First-principles data

When Zr3TiN4 [Pm-3m] is calculated with LAK, the computed E_gap is 0.0 eV.
We ran hybrid DFT (HSE06) on Li2HI [P4/mmm] and found that its computed E_gap is 3.9 eV.
When rock-salt rubidium iodide [Fm-3m, cubic] is calculated with GW (G₀W₀@PBE), the computed E_gap is 6.1 eV. In the lab, RbI (Fm-3m) shows a band gap of 6.24 eV (from Wannier series limit, n=1 and 2 lines, optical exciton series).
We ran PBE+D3(BJ) on magnesium monoxide (MgO) [Fm-3m, cubic] ((001) plane strained biaxially by -1.5%) and found that its computed E_gap is 5.0 eV. Measurements on unstrained MgO (Fm-3m) find a band gap of 7.8 eV (direct).
We ran HSE03 on wurtzite zinc monosulfide ((0001) plane strained biaxially by -0.8%) and found that its computed E_gap is 3.3 eV. Experimentally, unstrained ZnS (P63mc) has a band gap of 3.87 eV.
When cubic boron monoarsenide is calculated with mBJ, the computed E_gap is 1.8 eV. Experiment gives BAs (F-43m) a band gap of 1.82 eV (cubic (zinc blende), single crystal, 300 K, UV-visible absorption).
We ran hybrid DFT (HSE06) on B3 zinc monoxide ((001) plane strained biaxially by +2.25%) and found that its computed E_gap is 2.3 eV. Measurements on unstrained ZnO (zinc blende, F-43m) find a band gap of 3.27 eV.
We ran MS2 on elemental sodium (Na) [P6_3/mmc, hexagonal] and found that its computed E_gap is 0.0 eV. In experiments on Na (phase not stated), the band gap is 0 eV (a metal, no gap).
When alpha-elemental magnesium ((10-10) plane strained biaxially by +4.5%) is calculated with DFT (r2SCAN), the computed E_gap is 0.0 eV. Measurements on unstrained Mg (hex, P63/mmc) find a band gap of 0 eV (a metal, no gap).
When hexagonal nickel monotelluride is calculated with AM05, the computed E_gap is 0.0 eV.
When GaIn2 [Fm-3m, cubic] (fixed PtIn2 cell) is calculated with WC, the computed E_gap is 0.0 eV.
We ran GW (G₀W₀@PBE) on NbCoSn half-Heusler and found that its computed E_gap is 0.7 eV.